{"formula": "ZrC12", "sg": "Fm-3m", "case": "on the lattice of ZrB12", "xc": "HSE", "calculated VBM–CBM gap [eV]": 0.00}
{"formula": "LaScO3", "sg": "P2/c", "lab value": "LaScO3 (Pnma): band gap = 6.0 eV (onset of optical conductivity)", "xc": "HSE", "calculated VBM–CBM gap [eV]": 4.89}
{"formula": "NiCoBa₂Sb₂", "sg": "P-6m2, No. 187", "xc": "GGA-PBEsol", "calculated VBM–CBM gap [eV]": 0.00}
{"formula": "PtSnHfSe₆", "sg": "R3, No. 146", "case": "at 4 GPa", "xc": "LDA", "calculated VBM–CBM gap [eV]": 0.16}
{"formula": "Fe₃B", "sg": "I-42m, No. 121", "case": "-1.5% biaxial strain in the (001) plane", "xc": "HISS", "calculated VBM–CBM gap [eV]": 0.00}
{"formula": "zinc-blende CdSe", "lab value": "band gap = 1.7 eV (zincblende, 300 K)", "xc": "GW (G0W0 from PBE)", "calculated VBM–CBM gap [eV]": 1.19}
{"formula": "Nb₄Ta", "sg": "I4/m, No. 87", "xc": "HSE", "calculated VBM–CBM gap [eV]": 0.00}
{"formula": "Pt₂Zr", "sg": "Immm, No. 71", "xc": "AM05", "calculated VBM–CBM gap [eV]": 0.00}
{"formula": "Zn₄MgS₃Se₂", "sg": "Imm2, No. 44", "xc": "RS-DDH", "calculated VBM–CBM gap [eV]": 3.20}
{"formula": "PdBaS₃", "sg": "P6₃/mmc, No. 194", "xc": "HSE", "calculated VBM–CBM gap [eV]": 0.90}
{"formula": "ScLaP₂", "sg": "R-3m, No. 166", "case": "on the lattice of LaYP2", "xc": "HSE", "calculated VBM–CBM gap [eV]": 0.00}
{"formula": "HfY₅N₆", "sg": "C2/m, No. 12", "case": "at 10 GPa", "xc": "HSE", "calculated VBM–CBM gap [eV]": 0.00}